tetragonal In4P3As (space group P-4m2); GW (G0W0 from PBEsol); calculated electronic band gap: 0.80 eV
rock-salt BaS (space group Fm-3m), -1.6% biaxial strain in the (110) plane; revTPSS; calculated electronic band gap: 2.17 eV [experiment: unstrained BaS (NaCl type, Fm-3m): band gap 3.81 eV (single crystal, 2 K, indirect, X conduction band to Γ valence band)]
alpha-quartz silicon dioxide (space group P3121); PBE+D3; calculated electronic band gap: 5.85 eV [experiment: band gap 9.0 eV (quartz, approximate)]
trigonal TaSi3C4 (space group P3m1); LDA; calculated electronic band gap: 0.00 eV
trigonal ZrSiC2 (space group P3m1), -4.5% equibiaxial strain in (0001); PBE (remark: doubtful: the gap is so narrow that the bands may be crossed or inverted); calculated electronic band gap: 0.07 eV
tetragonal TaTiRu2 (space group P4/mmm); r2SCAN+rVV10; calculated electronic band gap: 0.00 eV
hexagonal RuAu (space group P-6m2); PBE+SOC; calculated electronic band gap: 0.00 eV
zinc blende ZnTe, -3.6% (001) biaxial strain, out-of-plane dimension fixed; HSE06; calculated electronic band gap: 2.58 eV [experiment: unstrained ZnTe (F-43m): band gap 2.26 eV (bulk)]
rhombohedral germanium monotelluride, at 3 GPa; B3PW91; calculated electronic band gap: 1.02 eV [experiment: GeTe (R3m) at ambient pressure: optical gap 0.8 eV (crystalline, approximate absorption edge, probably Burstein-shifted above the true gap)]
BeTe (space group F-43m), at 1.5 GPa; WC; calculated electronic band gap: 1.78 eV [experiment: BeTe (F-43m) at ambient pressure: band gap 2.8 eV]
ω-titanium, sheared by +1.5% between the [11-20] and [0001] axes; PBE; calculated electronic band gap: 0.00 eV [experiment: unstrained Ti (P63/mmc): band gap 0 eV (a metal, no gap)]
rhombohedral AlBNAs (space group R3m), +0.8% equibiaxial strain in (10-10); PBEsol (remark: doubtful: the gap is so narrow that the bands may be crossed or inverted); calculated electronic band gap: 0.06 eV
cristobalite-type boron arsenate, +1% equibiaxial strain in (001); HSE06; calculated electronic band gap: 6.70 eV
diamond (carbon); PBE; calculated electronic band gap: 4.16 eV [experiment: band gap 5.47 eV (diamond)]
cubic indium(III) phosphide (space group F-43m), +1.5% (111) biaxial strain, out-of-plane dimension fixed; GW (G0W0 from PBE); calculated electronic band gap: 0.91 eV [experiment: unstrained InP (sphalerite, F-43m): band gap 1.35 eV (at Γ)]
antiperovskite Na3OCl, +1.5% (001) biaxial strain, out-of-plane dimension fixed; HSE06@PBE; calculated electronic band gap: 3.62 eV